Calculated properties

Compound & Space group & Theory & Remark & Calculated energy gap [eV] & measured \\
\hline
Fe$_3$Cr$_2$P$_6$TeO$_{24}$ & R3 & HSE06 & - & 1.43 & - \\
RhTe2Br & C2/m & HSE06 & - & 0.57 & - \\
Li4ZnNpO6 & C2 & HSE06 & - & 3.89 & - \\
Nb$_2$Ru$_4$Zn$_3$ & P-3m1 & r2SCAN & - & 0.00 & - \\
Cs$_2$NpBr$_2$Cl$_4$ & I4/mmm & r2SCAN+U & - & 2.47 & - \\
YGaPo$_2$ & R-3m & HSE06 & - & 0.34 & - \\
Ca$_2$VN$_3$ & Cmce & HSE06 & - & 2.40 & - \\
Ca$_2$IrCu$_3$Ga$_4$ & P-4m2 & r2SCAN & - & 0.00 & - \\
PtAu$_7$ & Fm-3m & r2SCAN & - & 0.00 & - \\
Ca$_3$SnCl$_8$ & R-3m & HSE06 & - & 4.39 & - \\
RaPb$_2$Se$_3$ & Immm & r2SCAN+rVV10 & - & 1.68 & - \\
CuGaAl$_6$ & P4/mmm & r2SCAN & - & 0.00 & - \\
Ag$_3$CuSe$_3$ & C2/m & r2SCAN & - & 0.00 & - \\
C$_{19}$H$_{12}$N$_2$O$_2$S & P-1 & HSE06 & - & 2.42 & - \\
C$_{14}$H$_9$F$_5$N$_2$O$_2$ & P2$_1$ & HSE06 & - & 4.87 & - \\
C6H20Cl2N4O4S & C2/c & HSE06 & - & 5.75 & - \\
Na$_2$H$_4$Te$_2$O$_7$ & P-1 & HSE06 & - & 5.02 & - \\
UHSeS & R3m & r2SCAN+rVV10 & - & 0.27 & - \\
SrNiSi & P2$_1$/c & HSE06 & - & 0.00 & - \\
Ag2Cu2F5 & Cm & HSE06 & - & 0.00 & - \\
Sr2Sb2Se5 & Ima2 & HSE06 & - & 0.68 & - \\
Cs$_2$PtI$_2$Cl$_4$ & I4/mmm & HSE06 & - & 0.60 & - \\
Pd7Se4 & P21212 & HSE06 & - & 0.00 & - \\
La$_3$Au$_3$Sb$_4$ & I-43d & r2SCAN+rVV10 & - & 0.75 & band gap 0.15 eV (polycrystal, optical reflectivity) \\
NaAuUTe$_3$ & Cmcm & HSE06 & - & 1.06 & - \\
Na$_2$NiS$_2$ & Cmc2$_1$ & HSE06 & - & 2.40 & - \\
Y4C2PH & Cmcm & HSE06 & - & 0.25 & - \\
ditellurium bromide & Cm & HSE06 & - & 1.06 & Te2Br (phase not stated): optical gap 0.6 eV (powder, diffuse reflectance) \\
BaSn$_5$Te$_6$ & C2/m & HSE06 & - & 0.75 & - \\
Ba3AgFe2O9 & P-3m1 & HSE06 & - & 0.00 & - \\
CsHoHgTe$_3$ & Cmcm & HSE06 & 4f levels left out & 1.70 & - \\
LiPu$_2$S$_3$ & Immm & HSE06 & - & 0.00 & - \\